Crystal	Symmetry	System	Method	Computed VBM–CBM gap [eV]	lab value
chalcopyrite ZnGeP2	-	-1.5% biaxial strain in (001), no Poisson relaxation	DD-RSH-CAM	1.85	unstrained ZnGeP2 (I-42d): band gap = 2.05 eV (experimental pseudodirect gap quoted from Landolt-Börnstein)
RhMo3	P63/mmc, hexagonal	at the lattice parameters of Ru3Rh	r2SCAN+SOC	0.00	-
InSc2S	R-3m, rhombohedral	-	SOGGA	0.00	-
GaBP2	P3m1, trigonal	+3% biaxial strain parallel to (0001)	DFT-LDA	0.22	-
Zn4As2IBr	I-4, tetragonal	-0.8% biaxial strain parallel to (100)	HSE	2.18	-
Mo3SnSe2Te6	P3m1, trigonal	-	DFT-LDA	0.00	-
SnCuSeS2	C2/m, monoclinic	at the lattice parameters of PdSnSeS2	HSE	0.00	-
HgTiSe2	R3m, rhombohedral	at the lattice parameters of ZrHgSe2	r²SCAN	0.40	-
Na3In3Se4S2	C2/m	-	GGA-PBEsol	1.29	-
CoWZrSi2	I-4m2, tetragonal	+1.5% biaxial strain parallel to (110)	HSE	0.00	-
PdCuAl2	Fm-3m	-	sX-LDA	0.00	-
Al2In4P3Sb3	P3m1, trigonal	+1.6% [11-20] uniaxial strain	rev-vdW-DF2	0.00	-
Sn2Sc2Y2N	I4/mmm, tetragonal	-	BEEF-vdW	0.00	-
Li3NaS2	P-4m2, tetragonal	-	HSEsol	4.34	-
Zn3CdMgS5	R3m, rhombohedral	-1% biaxial strain parallel to (0001)	Hartree-Fock	9.45	-
PtIrW2	Pmmm, orthorhombic	-	r2SCAN+rVV10	0.00	-